First-principles data

Experimentally, MgWO4 (P2/c) has a volume of 11.00 Å³/atom (diffraction). Calculations on huanzalaite (magnesium tungsten oxide) with r2SCAN+rVV10 yield a cell volume per atom of 10.8 Å3/atom.